Computed values

At the MS-B86bl level, TaPtSe4 (space group P-3m1) (P-3m1 order with 0% unlike pairs) shows a calculated energy gap of 0.00 eV. According to r2SCAN+rVV10, Pt₂NiAl₃ (space group R3m, No. 160) has a N(E) within ~0.2 eV of EF of 0.450 states/eV per atom. According to DFT (PBEsol), Mo₃Ru₃Ga₂ (space group R3m, No. 160) (under biaxial strain of +3% in the (0001) plane, other dimensions fixed) has a N(E) within ~0.2 eV of EF of 0.478 states/eV per atom, an E(ε) − E(0) of 42.50 meV atom⁻¹ and an average of the two in-plane principal stresses (tension taken as positive) of 14.67 GPa. At the mTASK level, ScGaBr₆ (space group Fm-3m, No. 225) (using the YGaBr₆ cell parameters) (remark: doubtful) shows a hole conductivity effective mass (directional harmonic mean) of 1.411 m_e. In the lab, Sr2V2O7 (P-1) shows a band gap of 2.97 eV (powder, UV-visible absorption edge). According to HSE06 hybrid DFT, Sr₂V₂O₇ (space group Cmcm, No. 63) has a calculated energy gap of 2.44 eV. At the r2SCAN+D3(BJ) level, SOI2 (space group P21/m) (remark: doubtful) shows a hole conductivity effective mass (directional harmonic mean) of 1.428 m_e. At the DFT (PBEsol) level, LiSn₂Cl₅ (space group P1, No. 1) (+1% equibiaxial strain in (001)) (remark: doubtful) shows a hole conductivity effective mass (directional harmonic mean) of 1.083 m_e. According to TPSS, SrPd₂SnP (space group I4mm, No. 107) has a calculated energy gap of 0.00 eV. At the r2SCAN+SOC level, In4SeS (space group Amm2) (+1% biaxial strain in the (001) plane) shows a N(E) within ~0.2 eV of EF of 0.208 states/eV per atom. At the RPA@r2SCAN level, SiSSe (space group I-4m2, No. 119) shows an enthalpy of formation of -0.63 eV/atom. According to r2SCAN-L, CaGe₂P₂ (space group R-3m, No. 166) (+1.6% equibiaxial strain in (0001)) has a calculated energy gap of 0.00 eV. At the PET-MAD-S 1.6 (machine-learned potential) level, La2Pt2Pd2P3 (space group I-4m2) shows a B0 of 123 GPa. At the sX-LDA level, H6SeSBr2 (space group R3m) (+1% biaxial strain in the (0001) plane) shows a calculated energy gap of 4.95 eV. According to DFT (PBEsol), SrO₂ (space group I4/mmm, No. 139) has a calculated energy gap of 2.75 eV. At the MS0 level, Li₂PbSn (space group F-43m, No. 216) shows a N(E) within ~0.2 eV of EF of 0.352 states/eV per atom and an average electron speed at the Fermi level of 6.665 10⁵ m/s. According to r2SCAN meta-GGA, Tl₄AsP₃S₈Se₈ (space group C2, No. 5) (using the In₄AsP₃S₈Se₈ cell parameters) has an average nearest-neighbor distance of 2.217 Å and a mean Tl-site bond distance (CN = 4) of 2.643 Å. At the RPA@r2SCAN level, Ba2TiSnO6 (space group Pmm2) shows an enthalpy of formation of -2.94 eV/atom. At the HSE06 hybrid DFT level, Au4Ga3Bi3 (space group P3m1) shows an enthalpy of formation of -0.08 eV/atom. At the PET-MAD-S 1.6 (machine-learned potential) level, TaNbN₂ (space group Pc, No. 7) shows an enthalpy of formation of -1.33 eV/atom. According to PET-OMat-S (machine-learned potential), InB₃Al₄N₈ (space group R3m, No. 160) (remark: without LO-TO splitting) has a highest Γ-point phonon frequency of 1151 1/cm. According to vdW-DF2, ScHf₂Fe₉ (space group R-3m, No. 166) (-4.5% strain along [0001], no Poisson relaxation) has a magnetic moment per atom of 0.83 μB/atom. According to DD-RSH-CAM, Cd₂BiPO₆ (space group Cmc2₁, No. 36) has a calculated energy gap of 4.83 eV. According to SevenNet-l3i5 (machine-learned potential), a sheet of TiSSe (+1% uniaxial strain in its plane, at right angles to a shortest lattice vector) has an E(ε) − E(0) of 0.604 meV atom⁻¹ and a uniaxial stress as force per unit width (positive for tension) of 0.553 N/m. At the mBJ level, Ba₂ScNbO₆ (space group Amm2, No. 38) (-4.5% equibiaxial strain in (010)) shows an effective mass of electrons of 0.99 m_e. According to DFT (PBEsol), Sc₂MnNi₃ (space group Cmmm, No. 65) has a D_calc of 6.351 g/cm³, an average nearest-neighbor distance of 2.559 Å, a unit-cell parameter a of 4.150 Å, a lattice constant b of 12.67 Å, a lattice constant c of 3.191 Å and an average distance from the Ni site to its first coordination shell of 2.783 Å. At the MACE-MPA-0 (machine-learned potential) level, Pd₅PtC₂ (space group C2, No. 5) shows a lowest zone-center optical phonon frequency (negative if imaginary) of 54.71 1/cm. At the PET-OMat-S (machine-learned potential) level, Ta₃Pd (space group Cmmm, No. 65) shows a lowest zone-center optical phonon frequency (negative if imaginary) of 50.13 1/cm. In experiments on CdSiO3 (P21/c), a = 6.946, b = 7.256, c = 15.07 Å (on the paper's own axes). In experiments on unstrained CdSiO3 (P21/c), the density is 4.928 g/cm³. At the DFT (PBEsol) level, CdSiO₃ (space group P2₁/c, No. 14) (-1% [010] uniaxial strain) shows a unit-cell parameter a of 7.000 Å, a lattice constant b of 7.208 Å, a lattice constant c of 15.12 Å, a D_calc of 4.944 g/cm³, an average nearest-neighbor distance of 1.744 Å and a minimum first-shell coordination distance d_min of O of 1.603 Å. At the r2SCAN meta-GGA level, Co₂Ag₂Ir₃ (space group Cm, No. 8) (-0.8% equibiaxial strain in (001)) shows a calculated energy gap of 0.00 eV. According to HSE06 hybrid DFT, Ni₄Zn₃ (space group I4/mmm, No. 139) has a calculated energy gap of 0.00 eV. At the DFT (PBEsol) level, BaSrRhGe (space group R3m, No. 160) (under biaxial strain of -3% in the (0001) plane, other dimensions fixed) shows a calculated energy gap of 0.00 eV. At the r2SCAN+D3(BJ) level, Ti2SnPtS8 (space group P2/m) shows a unit-cell parameter a of 6.061 Å, a lattice constant b of 3.507 Å, a lattice constant c of 11.40 Å, a D_calc of 4.564 g/cm³, an average nearest-neighbor distance of 2.434 Å and a cell angle beta (conventional cell) of 91.13 deg.